Calculations on ordered In₀.₄Al₀.₆N [R-3m] with DFT-r2SCAN (remark: without LO-TO splitting) yield a maximum zone-center phonon frequency (no LO-TO splitting) of 747 cm^-1. Calculations on CuAsN2 [I-42d] with DFT-r2SCAN (remark: without LO-TO splitting) yield a maximum zone-center phonon frequency (no LO-TO splitting) of 762 cm^-1. Calculations on beta-GaN with DFT-PBEsol (remark: without LO-TO splitting) yield a maximum zone-center phonon frequency (no LO-TO splitting) of 534 cm^-1. In experiments on it, the highest zone-centre phonon is 552 cm⁻¹. With DFT-r2SCAN, we obtain for InAlPSb [R3m] (+2.4% uniaxial strain along [1-100], other dimensions held) (remark: without LO-TO splitting) a maximum zone-center phonon frequency (no LO-TO splitting) of 418 cm^-1. Calculations on TeI₃ [Cm] (on the lattice of TeBr3) with rVV10 (remark: without LO-TO splitting) yield a maximum zone-center phonon frequency (no LO-TO splitting) of 183 cm^-1. Calculations on ScHf₃N₂S₂ [P3m1] with DFT-PBEsol (remark: without LO-TO splitting) yield a maximum zone-center phonon frequency (no LO-TO splitting) of 558 cm^-1. Calculations on ordered Sn₀.₅Ge₀.₅ [P-3m1] (at 1 GPa) with vdW-DF3-opt1 (remark: without LO-TO splitting) yield a maximum zone-center phonon frequency (no LO-TO splitting) of 237 cm^-1. With DFT-r2SCAN, we obtain for MgGeN₂ [R3m] (+0.5% uniaxial strain along [0001]) (remark: without LO-TO splitting) a maximum zone-center phonon frequency (no LO-TO splitting) of 834 cm^-1. With PET-MAD-S 1.6 (machine-learned potential), we obtain for RbLiCdF₆ [P312] (remark: without LO-TO splitting) a maximum zone-center phonon frequency (no LO-TO splitting) of 463 cm^-1. With optB88-vdW, we obtain for ordered SrTe₀.₂₅Se₀.₇₅ [R-3m] (remark: without LO-TO splitting) a maximum zone-center phonon frequency (no LO-TO splitting) of 188 cm^-1. With DFT-HSE06, we obtain for Mg2Cd5S7 [R3m] (remark: without LO-TO splitting) a maximum zone-center phonon frequency (no LO-TO splitting) of 391 cm^-1. Calculations on MgLiVO₄ [Cmcm] (at 2.5 GPa) with vdW-DF2 (remark: without LO-TO splitting) yield a maximum zone-center phonon frequency (no LO-TO splitting) of 869 cm^-1.